compound	symmetry	system	measured	theory	remark	result
InPbBi2	P-6m2, No. 187	-	-	r²SCAN	-	enthalpy of formation 0.07 eV per atom
Cs3Sc2Sb3	P-62m, No. 189	-	-	r²SCAN	-	theoretical density 3.73 g/cm3; ΔE vs. competing phases 293 meV/atom; energy of cohesion 2.79 eV per atom
GdZn3	Pm-3m, No. 221	-	-	r²SCAN	-	enthalpy of formation -0.19 eV per atom
orthorhombic LuFeO3	Pnma	compare: mixture	volume = 10.94 Å³/atom (diffraction)	PBE	-	DFT-PBE atomic volume 11.14 Å^3/atom; PBE formation energy -2.368 eV per atom; PBE maximum on-site magnetic moment 3.53 μ_B
NaAg4Mn2Cl12	P2/m, No. 10	-	-	r2SCAN+U+rVV10	-	enthalpy of formation -1.00 eV per atom
RbSrF3	Pm-3m	-	-	r²SCAN	-	mean atomic volume 21.1 Å^3/atom
Zn2Al2TaN5	Cmc2_1, No. 36	-	-	DD-r2SCANH with spin-orbit coupling	-	DD-r2SCANH minimum direct gap minus fundamental gap 0.00 eV
Li3AgI4	Pmn2_1, No. 31	-	-	PBE	-	theoretical density 3.87 g/cm3; ΔE vs. competing phases 1 meV/atom; energy of cohesion 2.57 eV per atom
CsRhO2	P6_3/mmc, No. 194	-	-	r2SCAN+rVV10	-	enthalpy of formation -1.14 eV per atom
Rb2NaCoCl6	Immm, No. 71	-	-	r2SCAN+U	-	theoretical density 2.94 g/cm3; ΔE vs. competing phases 45 meV/atom
ordered KGe0.5Si0.5	C2/c, No. 15	-	-	r²SCAN	-	net magnetization 0.00 μ_B/atom
Cu2NiAlO4	P2/m, No. 10	-	-	r2SCAN+U	-	shear modulus G 63.4 GPa; Young's modulus 169 GPa
BiB3O6	C2	-	-	an optimally tuned hybrid (PBE-based)	-	tuned short-range Hartree–Fock exchange fraction 28.7 %; ⟨r²⟩ − ⟨r⟩² of the Wannier function used for tuning 0.89 Å²
Cs3AuC4	Pmmm, No. 47	-	-	HSE06	-	calculated lowest direct bandgap 3.24 eV; theoretical density 4.13 g/cm3; ΔE vs. competing phases 355 meV/atom
Ba2CoTi2O7	P-42_1m, No. 113	-	-	r2SCAN+U	the magnetic order is undecided	max. atomic moment 2.49 μ_B; μ_0M 0.00 T; energy of the lowest non-ferromagnetic order relative to the ferromagnetic state 0.0 meV per magnetic atom
Lu2YFe3Al3	R-3m, No. 166	-	-	r²SCAN	-	max. atomic moment 2.55 μ_B; μ_0M 0.00 T; magnitude of the spin polarisation of the Fermi-level density of states 0.0 %; energy of the lowest non-ferromagnetic order relative to the ferromagnetic state -28 meV per magnetic atom